DFT results

Calculations on Ga2Tl2Se3Te (R3m) with HSE06+D3(BJ) yield a calculated direct gap E_g,dir of 0.478 eV.
Calculations on AuAgS2 (C2/m) (uniaxial strain ∥ [100]: +1%) with r2SCAN+D3(BJ) yield a maximum first-shell Ag–neighbour separation r_max of 2.442 Å and a mean transverse normal strain of -0.241 %.
With PET-MAD-S 1.6 (machine-learned potential), we obtain for ZnSn2BeTe4 (C2/m) a G_H of 21.91 GPa, a VRH-averaged elastic modulus E of 57.13 GPa, a ν (Hill average) of 0.303, an aggregate compressional wave velocity V_P of 3.466 km s⁻¹, an aggregate shear-wave velocity V_S of 1.841 km s⁻¹ and an elastic Debye temperature θ_D of 205.7 K.
With rVV10, we obtain for Sn2SiSe6 (R-3) a min. optical phonon freq. at Γ (imag. as negative) of 52.05 cm-1.
With rVV10, we obtain for GaCl2I (P-1) (under 0.5 GPa) a calculated bandgap energy of 2.55 eV.
Calculations on Fe2LaC2 (I4/mmm) (+4.5% (001) biaxial strain) with r²SCAN yield a lattice strain perpendicular to the (001) planes of -4.351 %.
Calculations on BaMg2PtAu (I4mm) with rVV10 yield a density of states N(E) averaged over approximately E_F ± 0.2 eV of 0.430 states/eV per atom.
With r²SCAN, we obtain for β-manganese monoboride (+2% (100) biaxial strain) a maximum first-shell Mn–neighbour separation r_max of 2.266 Å and a lattice strain perpendicular to the (100) planes of -1.560 %.
With LDA, we obtain for Ti2Te (P63/mmc) a density of states N(E) averaged over approximately E_F ± 0.2 eV of 0.642 states/eV per atom.
With MACE-MPA-0 (machine-learned potential), we obtain for Al5PtNi4 (P4/mmm) a G_H of 61.16 GPa, a VRH-averaged elastic modulus E of 164.6 GPa, a C11 of 221.2 GPa, a C12 of 150.3 GPa, a C13 of 163.4 GPa and a C33 of 206.7 GPa. When Al5PtNi4 (alloy, Pm-3m) is measured, the Young's modulus is 184 GPa (scanning acoustic microscopy and depth-sensing indentation).
With PBEsol, we obtain for Ti2Pt2GaSb (I-42d) (remark: doubtful) an electron effective mass of 0.61 m_e.
Calculations on germanium(IV) fluoride (I-43m) with r2SCAN+D3(BJ) (remark: doubtful: two programs disagree under rVV10) yield an average volume per atom of 15.1 Å³/atom. As measured, it has a volume of 16.50 Å³/atom (diffraction).
Calculations on BSi2As (I-42d) with PET-OMAD-S (machine-learned potential) yield a min. optical phonon freq. at Γ (imag. as negative) of 143.3 cm-1.
Calculations on Mg3BeTe4 (I-42m) with LDA yield a directional harmonic mean hole mass ⟨1/m_h*⟩⁻¹ of 0.370 m_e.
Calculations on Li3N (Pm-3m) (+2% uniaxial strain along [001], other dimensions held) with PET-MAD-S 1.6 (machine-learned potential) yield an E(ε) − E(0) of 1.970 meV per atom and a σ_uniaxial (tensile > 0) of 2.116 GPa.
Calculations on HfSn2GeN4 (Cm) with r²SCAN yield a minimum distance from Ge to its nearest neighbors of 1.828 Å and a maximum first-shell Ge–neighbour separation r_max of 1.894 Å.
Calculations on calcium magnesium dioxide (P3121) with HSE06 yield a formation enthalpy of -2.71 eV/atom.
With r2SCAN+D3(BJ), we obtain for SnNI (P4/nmm) (in the unit cell of CeNI) a min. optical phonon freq. at Γ (imag. as negative) of -71.25 cm-1.
With r²SCAN, we obtain for Ni6Zr2HfSc3 (C2/m) (-1% (001) biaxial strain) a lattice constant a of 8.943 Å, a b of 6.235 Å, a lattice constant c of 7.175 Å, a mass density of 7.446 g/cc, a mean nearest-neighbour distance of 2.662 Å and a minimum distance from Hf to its nearest neighbors of 2.664 Å.
With HSE06, we obtain for PtPd2Al (Fmmm) a density of states N(E) averaged over approximately E_F ± 0.4 eV of 0.396 states/eV per atom.
With PBEsol, we obtain for Lu2Ba2O5 (P4/mmm) an average volume per atom of 16.8 Å³/atom.
Calculations on ScZrRuRh (P4mm) with r²SCAN yield a phonon-limited basal-plane resistivity at room temperature of 10.43 μΩ·cm, an e-ph resistivity at room temperature (I ∥ c) of 16.28 μΩ·cm, an EPC constant λ of 0.149 and a conduction-electron mean free path at room temperature of 23.99 nm.
With AM05, we obtain for MnNa3H6 (R-3) (-3.6% equibiaxial strain in (11-20), other strain components zero) a magnetic moment per atom of 0.20 μ_B/atom.
With r²SCAN, we obtain for Ga2Cu2ScY (P-3m1) (under 3 GPa) a min. optical phonon freq. at Γ (imag. as negative) of 90.09 cm-1.
With r²SCAN, we obtain for MgLiN3O6 (R3m) an average volume per atom of 11.2 Å³/atom.
With BLYP, we obtain for ZnCdMg6 (I4/mmm) a density of states N(E) averaged over approximately E_F ± 0.2 eV of 0.404 states/eV per atom.
With PBEsol, we obtain for Mg2Cu4SiGeS8 (Pm) an electron effective mass of 0.25 m_e.
Calculations on Li2NaP (Fm-3m) with LMBJ yield an electron effective mass of 0.36 m_e.
Calculations on SrCaNi2Ag2Si4 (C222) with AM05 yield an average volume per atom of 17.2 Å³/atom.
Calculations on InAl5As4Sb2 (P3m1) with LDA (remark: doubtful: it includes the strain energy of another functional's geometry) yield a formation enthalpy of -0.30 eV/atom.
With vdW-DF3-opt1, we obtain for AgCu2Pd (P4/mmm) a calculated bandgap energy of 0.00 eV.
Calculations on Cu3PTe4 (P-43m) with r²SCAN yield an average volume per atom of 25.7 Å³/atom.